Computed values

Crystal, Symmetry, Case, Functional, Remark, Volume per atom [A^3/atom], expt.
Y6Sb5S, "C2/m, #12", -, DFT (r2SCAN), -, 28.5, -
Zr4RuCo, "I422, #97", -, DFT-PBEsol, -, 18.7, -
In3Ag2Co2Sb3, "P3m1, #156", -3.6% uniaxial strain along [1-100], rev-vdW-DF2, -, 22.0, -
B2 PdAl, Pm-3m, -, MS2, -, 14.2, -
Fe3Sn, "P6_3/mmc, #194", -, CHGNet 0.3.0 (machine-learned potential), -, 14.2, volume = 13.98 Å³/atom (diffraction)
CaPtP, "Pmc2_1, #26", -, DFT (r2SCAN), -, 19.7, -
Ti3Si4C7, "R3m, #160", +0.8% biaxial strain in the (0001) plane, DFT (r2SCAN), -, 11.6, -
ZrAu4, "I4/m, #87", +1% biaxial strain in the (001) plane, hybrid DFT (HSE06), -, 18.0, -
PbGe4SiN8, "I-4, #82", -, PET-OMat-S (machine-learned potential), -, 12.3, -
ScGeTe4, "Cmc2_1, #36", at 3 GPa, rev-vdW-DF2, -, 26.8, -
KYSe2, R-3m, -, DFT-PBEsol, -, 28.1, -
Ta2TiMo9, "Immm, #71", -, SevenNet-l3i5 (machine-learned potential), -, 16.2, -
WAs, "Cmcm, #63", -1.5% biaxial strain in the (001) plane, DFT (r2SCAN), -, 15.6, -
strontium stannate, "R-3, #148", -, rigid-ion Morse (force field), -, 14.8, SrSnO3 (Pnma): volume = 13.13 Å³/atom (diffraction)
CdZn2Bi2, "P-3m1, #164", -, DFT-PBEsol, -, 25.3, -
PdIn, Pm-3m, -, PET-OMat-S (machine-learned potential), -, 18.1, -
Co2PdSi2, "P4/mbm, #127", -2.4% biaxial strain in the (100) plane, DFT-PBEsol, -, 11.2, -
ScAlTe3, "Cmc2_1, #36", -, r²SCAN+D3(BJ), -, 31.3, -
Ti2TaNbC3, "Cm, #8", -, DFT-PBEsol, -, 11.7, -
LiScPdNi, "F-43m, #216", -, DFT (r2SCAN), -, 14.7, -
Ta2Ir5RuSi4, "I4/mmm, #139", -, DFT (r2SCAN), -, 13.8, -
CaMgFeGa2, "P4/mmm, #123", -, PET-OMat-S (machine-learned potential), not the ground state, 20.6, -
orthorhombic chromium monoboride, -, -, hybrid DFT (HSE06), -, 8.0, volume = 8.55 Å³/atom (diffraction)
Mg3Cu4Sn, "I4/mmm, #139", -, hybrid DFT (HSE06), -, 15.9, -
Y3Co7Ni2, "R-3m, #166", -, DFT-PBEsol, -, 13.8, -
Ti2Pd2GaSb, Ama2, -, DFT (r2SCAN), -, 18.6, -
Nb2MnFeIr2Al2, "P-4m2, #115", +1.5% biaxial strain in the (001) plane, MS1, -, 14.3, -
Na6CrS4, P63mc, spins alternating (0001) planes, DFT (r2SCAN), -, 21.6, -
In7GaSb8, "P-4m2, #115", +1.6% uniaxial strain along [110], DFT (r2SCAN), -, 34.6, -
V3Re4Si, "Pmmm, #47", -, PET-OMat-S (machine-learned potential), -, 13.8, -
indium bismuthide, "P4/nmm, #129", -2.4% biaxial strain in the (100) plane, MS0, -, 29.2, unstrained InBi (P4/nmm): volume = 29.88 Å³/atom (diffraction)
diiron boride, "I4/mcm, #140", -2.4% biaxial strain in the (001) plane, SevenNet-0 (machine-learned potential), -, 8.8, unstrained Fe2B (I4/mcm): volume = 9.24 Å³/atom (diffraction)